Simulation summary

DFT (PBE) predicts that ZrVZn (Imma) has a V/N of 17 Å³/atom.

CHGNet 0.3.0+D3(BJ) (machine-learned potential) gives MnBi2Te4 (No. 166) a V/N of 30 Å³/atom. In the lab, MnBi2Te4 (R-3m) shows a volume of 31.69 Å³/atom (diffraction).

DFT (PBEsol) predicts that WSnTeSe3 (No. 12) has a V/N of 27 Å³/atom.

DFT (r2SCAN) gives MgCuF3 (No. 221) a V/N of 11 Å³/atom.

PBE+D3(BJ) predicts that ordered W1.5Mo0.5S3O (No. 8) has a V/N of 16 Å³/atom.

revPBE predicts that ordered Sn0.375Si0.125Ge0.5 (No. 215) has a V/N of 29 Å³/atom.

PET-OMAD-S (machine-learned potential) predicts that GaAlS3 (Cm) has a V/N of 19 Å³/atom.

DFT-LDA predicts that alpha-SnO (No. 129) has a V/N of 17 Å³/atom. As measured, it has a volume of 17.48 Å³/atom (diffraction).